According to PBE, monoclinic Mn2AlAs in P2_1, No. 4 has a calculated band-gap energy of 0.00 eV.

According to LDA, orthorhombic K2TeOF4 in Cmcm, No. 63 (at a pressure of 20 GPa) has a calculated band-gap energy of 4.05 eV.

According to PBE+D3(BJ), tetragonal AgIn in P4/mmm, No. 123 has a calculated band-gap energy of 0.00 eV.

At the PBE level, tetragonal ZrSn2GeO8 in I-4, No. 82 shows a calculated band-gap energy of 1.87 eV.

At the HSE06 level, trigonal HfZr2S3Se3 in P3m1, No. 156 (ε = -4.5% along [11-20], all other strain components zero) shows a calculated band-gap energy of 0.67 eV.

In the lab, unstrained SnO2 (P42/mnm) shows a band gap of 3.6 eV (300 K, optical). At the HSE06@PBE level, tetragonal rutile SnO2 (-1.5% uniaxial strain parallel to [001]) shows a calculated band-gap energy of 2.83 eV.

At the r2SCAN level, monoclinic Ta3Ge2Si4 in C2, No. 5 (+2% uniaxial strain parallel to [100]) shows a calculated band-gap energy of 0.00 eV.

At the LDA level, monoclinic IrCoCu4Al6 in P2/m, No. 10 shows a calculated band-gap energy of 0.00 eV.

At the PBE+D3(BJ) level, rhombohedral Bi2Sb2Se3Te3 in R3m, No. 160 shows a calculated band-gap energy of 0.22 eV.

In the lab, unstrained WO3 (P21/c) shows a band gap of 2.8 eV (approximate). At the GW (G₀W₀@PBE) level, cubic WO3 (under biaxial strain of +2% in the (001) plane) shows a calculated band-gap energy of 0.69 eV.

According to PBEsol, Pt2Ni2SiGe3 in Pm (+2.4% uniaxial strain along [010]) has a calculated band-gap energy of 0.00 eV.

According to r²SCAN0, monoclinic Na2ZnSnO4 in C2/m, No. 12 has a calculated band-gap energy of 4.51 eV.